Computed values

With DFT-PBEsol, we obtain for zinc blende beryllium selenide (F-43m, No. 216) (remark: without LO-TO splitting) a highest zone-center phonon of 511 cm-1. Experimentally, BeSe (F-43m) has a highest zone-centre phonon of 501 cm⁻¹ (film, Raman scattering).
Calculations on SrPbSe2 (P4/mmm) with PET-OMAD-S (machine-learned potential) yield a lowest optical phonon at the zone centre (negative if imaginary) of 34.93 cm⁻¹.
With DFT-r2SCAN, we obtain for TaPtIn (F-43m, No. 216) a formation energy of -0.5 eV/atom.
With DFT-PBEsol, we obtain for InAlBAs3 (Pmn2_1, No. 31) a volume of 21 Å³/atom.
With SOGGA, we obtain for Cu3AsTe4 (I-42m, No. 121) (remark: doubtful: it includes the strain energy of another functional's geometry) a formation energy of 0.0 eV/atom.
With BEEF-vdW, we obtain for ordered Hf0.5Zr0.5IrAs (P-4m2, No. 115) a formation energy of -0.8 eV/atom.
Calculations on ordered TiSi0.5Ge0.5 (Cmmm, No. 65) with WC yield a density of states within about 0.2 eV of the Fermi level of 0.623 states/eV per atom.
With PET-OMat-S (machine-learned potential), we obtain for Sr2PdAl2Ga (P-6m2) a bulk modulus of 44 GPa.